First-principles data

r2SCAN with the coupling to phonons gives InSbTe (P-3m1) an electronic heat capacity coefficient γ_el (r2SCAN functional) of 5.75 mJ/(mol K²).
phonons at Γ and the response to a field (r2SCAN) predicts that InCu2LuTe4 (I-4) (temperature: 600, bands: hse06, carriers: holes, doping: 19) has a DC dielectric constant specified in the AMSET settings of 11.4 and an effective polar phonon frequency in energy units of 19 meV.
r2SCAN+U predicts that calcite-type FeBO3 (R-3c) has a formation energy per atom of -2.2 eV atom⁻¹.
HSE06 hybrid DFT predicts that Zn2P2O7 (P-1) has a volume of 11 Å3/atom. As measured, Zn2P2O7 (C2/c) has a volume of 11.02 Å³/atom (350 K, diffraction).
r2SCAN meta-GGA gives Sc4Ge2O4Te (I4/mmm) an incompressibility of 103 GPa.
r2SCAN meta-GGA predicts that BaZn2O3 (Immm) has a formation energy per atom of -2.0 eV atom⁻¹.
r2SCAN meta-GGA gives ReW2Hf (Fm-3m) a formation energy per atom of 0.0 eV atom⁻¹.
GGA-PBEsol predicts that AlBeIr4HfSc (P4/mmm) has a formation energy per atom of -0.8 eV atom⁻¹.
Boltzmann equation in the hybrid HSE06, with Ge's mass set to 18 predicts that Be3GeS5 (C2221) (temperature: 300, grain: 20, mass of: Ge, mass: 18.0) has a direction-averaged κ_L (20 nm grains, 300 K, HSE06 phonon BTE, one element's mass modified) of 6.32 W m-1 K-1.
an optimally tuned hybrid (PBE-based, with a spin-orbit correction) predicts that GaAlGeSiAs2 (Pmn21) has a computed optimally tuned hybrid-functional separation between the lowest direct gap and the fundamental gap of 0.00 eV.
r2SCAN+U gives Cu2BaGe2O7 (Pnma) a largest site-resolved magnetic moment of 0.68 Bohr magnetons, a saturation magnetization of 0.00 T and an energy of the lowest non-ferromagnetic order relative to the ferromagnetic state of -35 meV per magnetic atom.
r2SCAN+rVV10, from the Fermi surface gives wilkmanite (Ni3Se4) a ⟨ω_p⟩ of 3.42 eV.
r2SCAN meta-GGA predicts that MgSi2O5 (P-1) (remark: without LO-TO splitting) has a highest Γ-point phonon frequency of 1194 1/cm.
r2SCAN+rVV10 gives GaY5Se4 (I4/m) a net spin moment of 0.0 Bohr magnetons per atom.
r2SCAN+U gives Ni2(AsO4)F (Cc) a formation energy per atom of -1.6 eV atom⁻¹.
the Bethe-Salpeter equation for an X-ray absorption spectrum (on r2SCAN's bands) gives CH2O2F2·HF (P21) a BSE absorption cross-section at the first C K-edge peak of 12.5 Mb.